Simulation summary

DFT-PBEsol predicts that KNa2SbSeS3 in No. 8 has a lowest optical-branch frequency at the BZ center (negative for an imaginary mode) of 62.13 cm-1, a direction-averaged optical dielectric constant of 4.713 and a n∞ (orientational average) of 2.171.
r²SCAN+D3(BJ) gives Ca2CO4 in Pnma (remark: without LO-TO splitting) a highest phonon wavenumber at q = 0 (without LO–TO splitting) of 1052 cm-1.
When PbTe (Fm-3m) is measured, the volume is 33.73 Å³/atom (diffraction). PET-MAD-S 1.6 (machine-learned potential) predicts that rocksalt lead telluride in No. 225 has a volume of 35.1 Å3/atom.
WC predicts that hexagonal Ni3Sn has a density of states within about 0.2 eV of the Fermi energy of 0.607 states/eV per atom.
In experiments on Li3Sb (Fm-3m), the smallest direct gap is 3.1 eV (film, optical). evGW0@PBEsol gives lithium antimonide (Li3Sb) in No. 225 a theoretical smallest valence-to-conduction band gap at the same k-point of 3.225 eV.
DFT-r2SCAN predicts that HgCd3S3Se in No. 160 has a density ρ of 5.610 g/cm^3, a mean nearest-neighbour (NN) spacing of 2.559 Å, a cell length a of 4.212 Å, a c-axis lattice parameter of 41.22 Å and an average Cd-site bond length (4 nearest neighbors) of 2.573 Å.
When unstrained BaSi2 (P6/mmm) is measured, the volume is 26.87 Å³/atom (diffraction). SevenNet-0 (machine-learned potential) gives BaSi2 in P6/mmm (-2% biaxial strain in the (11-20) plane) a volume of 25.4 Å3/atom.
r²SCAN+rVV10 predicts that SnGe4 in No. 74 ((100) biaxial strain, ε = +1.2%) has a volume of 25.3 Å3/atom.
DFT-PBEsol predicts that AgIr2CuAl4 in No. 99 has a density of states within about 0.2 eV of the Fermi energy of 0.263 states/eV per atom, a modulus of rigidity (Hill average) of 64.30 GPa, an isotropic Young's modulus in the Voigt–Reuss–Hill (VRH) scheme of 170.4 GPa, an elastic tensor component C11 of 274.2 GPa, an elastic tensor component C12 of 119.2 GPa and an elastic tensor component C13 of 135.3 GPa.
DFT-r2SCAN predicts that Ag2PtCuAl2 in C2 (on the lattice of Ir2PtCuAl2) has a mean nearest-neighbour (NN) spacing of 2.538 Å and an average Ag-site bond length (12 nearest neighbors) of 2.742 Å.
DFT-HSE06 gives lithium zinc phosphate (LiZnPO4) in No. 82 a cell length a of 4.741 Å, a c-axis lattice parameter of 7.453 Å, a density ρ of 3.316 g/cm^3 and a mean nearest-neighbour (NN) spacing of 1.667 Å.
rVV10 predicts that 1T-tantalum disulfide has a density of states within about 0.2 eV of the Fermi energy of 0.543 states/eV per atom and a mean Fermi speed of 4.954 10⁵ m/s.
DFT-r2SCAN predicts that GaIn3BAs5 in Cm has a volume of 23.9 Å3/atom.
SCAN0 gives CsNa2Sb in No. 166 a theoretical smallest valence-to-conduction band gap at the same k-point of 1.626 eV.
rMS-RPBEl predicts that YPd2Al in No. 194 has a density of states within about 0.2 eV of the Fermi energy of 0.571 states/eV per atom.
DFT-r2SCAN gives dimolybdenum nitride (Mo2N) in No. 166 (at 8 gigapascals) (remark: without LO-TO splitting) a highest phonon wavenumber at q = 0 (without LO–TO splitting) of 651 cm-1.
DFT-PBEsol predicts that CdAlAsSe in No. 160 (remark: doubtful) has a static dielectric constant of 11.5.
PET-OMAD-S+D3(BJ) (machine-learned potential) gives BaSrCaAs2 in Cmc21 (remark: doubtful: it relaxed to a cell whose proportions differ from the given one's by over 8%; without LO-TO splitting) a highest phonon wavenumber at q = 0 (without LO–TO splitting) of 253 cm-1.
As measured, MnTe (P63/mmc) has a volume of 25.70 Å³/atom (300 K, diffraction). DFT-PBEsol predicts that manganese telluride (MnTe) in No. 119 has a volume of 28.7 Å3/atom.
AM05 predicts that AlGaSb2O8 in No. 3 ((001) biaxial strain, ε = +0.5%) has a theoretical energy band gap of 1.89 eV.
DFT-r2SCAN predicts that V3Fe in No. 223 ((001) biaxial strain, ε = -2.25%) has a theoretical energy band gap of 0.00 eV.
PBEsol+DMFT predicts that Ta2NbWRu2 in No. 65 (at 20 gigapascals) has a maximum PM-phase persistent d-shell moment of 0.074 Bohr magnetons, a highest instantaneous on-site magnetic moment of the d electrons of 1.703 Bohr magnetons and a quasiparticle mass enhancement 1/Z of 1.087.
CAM-B3LYP+SOC predicts that SrCaSn in No. 62 has a theoretical energy band gap of 3.02 eV.
DFT-HSE06 gives ZrTiRu in I4mm a theoretical energy band gap of 0.00 eV.
MS-PBEl predicts that V5W3 in No. 65 has a density of states within about 0.2 eV of the Fermi energy of 1.126 states/eV per atom.
rVV10 gives TiPb2S3Se3 in No. 156 a volume of 24.6 Å3/atom.
PET-OMat-S (machine-learned potential) gives CaCdLaAg in P4mm a bulk modulus B of 37 GPa.
DFT-HSE06 gives Ti4Cu in No. 87 a formation enthalpy of 0.07 eV atom⁻¹.
DFT-HSE06 gives Pd2Sn3 in No. 164 a formation enthalpy of -0.42 eV atom⁻¹.
PET-OMAD-S (machine-learned potential) predicts that Sr2Cu2Zn in No. 71 has a modulus of rigidity (Hill average) of 13.52 GPa, an isotropic Young's modulus in the Voigt–Reuss–Hill (VRH) scheme of 35.14 GPa, a Poisson's ratio (Hill) of 0.299, a longitudinal sound velocity vl (polycrystalline) of 3.014 km/s, a S-wave velocity of the polycrystalline material of 1.613 km/s and a θD from the mean sound velocity of 187.3 K.
DFT-PBEsol gives K2Be2PAs in No. 187 an average electron effective mass of 0.42 m₀.
When Ba2OsInO6 (Fm-3m) is measured, a = 8.224 Å (295 K, powder X-ray diffraction). DFT-r2SCAN predicts that Ba2OsInO6 in Fm-3m (remark: not the ground state) has a density ρ of 8.031 g/cm^3, a mean nearest-neighbour (NN) spacing of 2.177 Å, a cell length a of 8.237 Å and an average Os-site bond length (6 nearest neighbors) of 1.971 Å.